DFT results

triclinic CdSc2S4 in P1 by DFT-LDA -> average volume per atom 24.4 Å³ per atom
trigonal MoSSe in P3m1 by GFN1-xTB (tight binding) (remark: doubtful: it relaxed to a cell whose proportions differ from the given one's by over 8%) -> average volume per atom 19.0 Å³ per atom
HfZrSi2O8 in C222 by CHGNet 0.3.0 (machine-learned potential) -> average volume per atom 11.6 Å³ per atom
tetragonal PbCaTi2O6 in P4/mmm, under 8 GPa pressure by r2SCAN meta-GGA -> average volume per atom 11.4 Å³ per atom
tetragonal Pb2ZrTiO6 (PZT 50/50) in P4/mmm, P4/mmm before relaxation by LAK -> average volume per atom 13.7 Å³ per atom
tetragonal TiCoCuAl in P4mm, (001) biaxial strain, ε = +0.8% by DFT (PBEsol) -> average volume per atom 12.8 Å³ per atom
InAlGa2As2Bi2 in Pm by PET-OMat-S+D3(BJ) (machine-learned potential) -> average volume per atom 28.7 Å³ per atom
Au5Sb in R32, +0.8% biaxial strain in the (0001) plane by DFT (PBEsol) -> average volume per atom 18.2 Å³ per atom
tetragonal perovskite sodium tantalum oxide by DFT (PBEsol) -> average volume per atom 11.9 Å³ per atom [lab value: NaTaO3 (Pnma): volume 11.74 Å³/atom (diffraction)]
trigonal B2NSb in P3m1 by rev-vdW-DF2 -> average volume per atom 12.4 Å³ per atom
tetragonal GeSi3 in P-4m2, (100) biaxial strain, ε = +2% by PET-MAD-S 1.6 (machine-learned potential) -> average volume per atom 21.4 Å³ per atom
orthorhombic Sr2CuO3 (distrontium cuprate) in Immm, +0.75% [010] uniaxial strain by r2SCAN meta-GGA -> average volume per atom 14.6 Å³ per atom [lab value: unstrained Sr2CuO3 (Immm): volume 14.54 Å³/atom (diffraction)]
Zr3N2O3 in Cmcm, +1% uniaxial strain along [001] by PET-OMAD-S (machine-learned potential) -> average volume per atom 14.2 Å³ per atom
tetragonal HgAl2S4 in I-4 by PET-OMat-S (machine-learned potential) -> average volume per atom 23.4 Å³ per atom [lab value: volume 22.07 Å³/atom (diffraction)]
orthorhombic Ta2WMo2 in Fmmm, (001) biaxial strain, ε = -1.5% by PET-OMat-S (machine-learned potential) -> average volume per atom 16.5 Å³ per atom
trigonal Ga3AlIn2N6 in P31m, -1.5% [1-100] uniaxial strain by DFT (PBEsol) -> average volume per atom 12.4 Å³ per atom